First-principles data

We ran BEEF-vdW on monoclinic Cu1 Ta5 (C2/m) and found that its volume is 17.5 Å^3/atom. When V2In (I4/mmm) (+3% uniaxial strain along [001]) is calculated with TM, the volume is 16.0 Å^3/atom. We ran MACE-MPA-0 (machine-learned potential) on tetragonal Co1 Ga1 Ni2 (P4/mmm) and found that its volume is 11.5 Å^3/atom. We ran AM05 on rhombohedral Ag1 O1 S1 Y1 (R3̄m) and found that its volume is 16.9 Å^3/atom. When orthorhombic LaAl₃ (lanthanum trialuminide) (Pmmn) is calculated with DFT-LDA, the volume is 21.1 Å^3/atom. When Cd3Hg2Se5 (I-4m2) (-1% uniaxial strain along [100]) is calculated with r²SCAN, the volume is 29.0 Å^3/atom. When tetragonal Mn1 O6 Sn1 Sr2 (I4/m) (+2.4% biaxial strain in the (001) plane) is calculated with r²SCAN, the volume is 12.5 Å^3/atom. When tetragonal Cl4 Cs1 Mg1 Rb1 (I4mm) is calculated with rSCAN, the volume is 30.1 Å^3/atom. When trigonal Cd2 S3 Zn1 (P3̄m1) is calculated with MACE-MPA-0+D3(BJ) (machine-learned potential), the volume is 18.6 Å^3/atom. When In3BN3P (P3m1) (+2% biaxial strain in the (11-20) plane) is calculated with GGA-PBEsol, the volume is 15.0 Å^3/atom. When SrBeSbH (P3m1) is calculated with HISS+SOC, the volume is 19.0 Å^3/atom. We ran SevenNet-l3i5 (machine-learned potential) on triclinic Al1 Cu2 S3 Se1 Tl1 (P1) and found that its volume is 21.5 Å^3/atom. We ran GFN1-xTB (tight binding) on rhombohedral As1 Ga7 P6 (R3m) and found that its volume is 22.7 Å^3/atom. When rhombohedral Al1 B4 P5 (R3m) is calculated with PET-OMat-S (machine-learned potential), the volume is 13.2 Å^3/atom. We ran PET-OMat-S (machine-learned potential) on tetragonal Cs2 Ge1 Te4 Zn1 (I4̄2m) and found that its volume is 39.2 Å^3/atom. When HfPtZn4 (P6/mmm) is calculated with r²SCAN, the volume is 15.1 Å^3/atom. We ran HSE on rhombohedral Cd4 S6 Se1 Zn3 (R3m) and found that its volume is 23.5 Å^3/atom. We ran GFN1-xTB (tight binding) on GaAlP2 (Pmm2) and found that its volume is 22.0 Å^3/atom. We ran r2SCAN-L on orthorhombic Al1 V1 (Cmmm) and found that its volume is 14.0 Å^3/atom. We ran r²SCAN on MgZn7S6O2 (P3m1) and found that its volume is 17.6 Å^3/atom. We ran r²SCAN on hexagonal Mg1 Mo1 N2 (P6₃/mmc) (-2% uniaxial strain along [0001]) and found that its volume is 9.5 Å^3/atom. As measured, unstrained Mg1 Mo1 N2 (P63/mmc) has a volume of 9.68 Å³/atom (298 K, diffraction). When orthorhombic Ge2 Pb3 Si3 (Pmm2) is calculated with HSE, the volume is 27.7 Å^3/atom. We ran HSE on monoclinic Ag2 Ba2 Cd2 S5 (C2/m) and found that its volume is 25.2 Å^3/atom. We ran PET-OMAD-S+D3(BJ) (machine-learned potential) on rhombohedral potassium niobium oxide (R3m) (+0.5% uniaxial strain along [1-100]) (remark: doubtful: the cells may differ in a second way, such as a distortion that only some of them made, so their differences needn't come from the stated change) and found that its volume is 12.6 Å^3/atom. Experimentally, unstrained KNbO3 (P4mm) has a volume of 12.98 Å³/atom (diffraction).